HSE06 predicts that the point defect S_As in LiRaAgAs2 [I-4m2, tetragonal] (1 in 10) has a DOS within ~0.4 eV of EF of 0.171 states/eV per atom.

r2SCAN predicts that tetragonal yttrium dicarbide [I4/mmm, tetragonal] has a lattice parameter along the a axis of 3.676 Å and a lattice parameter c of 6.185 Å. Measurements on it find a = 3.664, c = 6.169 Å (diffraction).

r2SCAN predicts that a sheet of SnSe5 [C2/m, monoclinic] (4 layers) has an ionization potential of 5.90 eV.

r2SCAN+D3(BJ) predicts that Bi substituting for S (site 4 of 4) in Cd4HgS4Se [P1] (1 in 12) has an energy of substitution of 2.62 eV.

r2SCAN gives the point defect Ni_Zn in LaPdZnGe2 [I-4m2, tetragonal] (1 in 5) a lattice parameter along the a axis of 4.267 Å, a lattice parameter c of 10.53 Å, an average bond length at the dopant site (4 nearest neighbors) of 2.407 Å and a change in average atomic volume of -0.890 %.

r2SCAN gives the MgPbSSe(11-20) surface [P-6m2, hexagonal] (4.0 Å film) a γ_surf of 0.19 J m-2.

r2SCAN predicts that the (11-20) surface of LaIrAs2 [R-3m] (10.2 Å film) has a vacuum work function of 3.74 eV.

CAM-B3LYP predicts that Sn substituting for Nb in KNaLaNbO5 [P4/nmm] (1 in 4) has a calculated largest energy gap near the Fermi level of 4.529 eV, a calculated gap between the highest occupied and lowest unoccupied levels of 3.326 eV, a net spin magnetisation per cell of 1 μ_B and a maximum site-projected spin moment of 0.247 μ_B.

HSE06 gives MoAl2Cu3 [C2, monoclinic] (remark: doubtful: a missing or small moment may come from starting with too little spin, or none) a DOS within ~0.4 eV of EF of 0.448 states/eV per atom.

r2SCAN+D3(BJ)-ATM gives the point defect Si_As (site 1 of 2) in Al3PAs2 [P6_3mc, hexagonal] (1 in 16) (remark: doubtful) an energy of substitution of 2.43 eV.

HSE06 gives the (11-20) surface of BeZnS2 [Cm] (7.2 Å film) an ionization potential of 6.97 eV.

HISS predicts that S substituting for Cl in TlCoBiCl6 [P312] (1 in 18) (remark: doubtful) has a calculated largest energy gap near the Fermi level of 2.381 eV.